CsSbClF3 (I-42m): calculated and measured properties

### Density
| source | value | notes |
|---|---|---|
| lab | 3.98 g/cm³ | single crystal |
| r2SCAN | 4.02 g/cm³ | calculated |
| r2SCAN+rVV10 | 4.22 g/cm³ | calculated |

### Volume
| source | value | notes |
|---|---|---|
| lab | 23.79 Å³/atom | diffraction |
| lab | 23.90 Å³/atom | diffraction |
| r2SCAN | 23.89 Å³/atom | calculated |
| r2SCAN+rVV10 | 22.78 Å³/atom | calculated |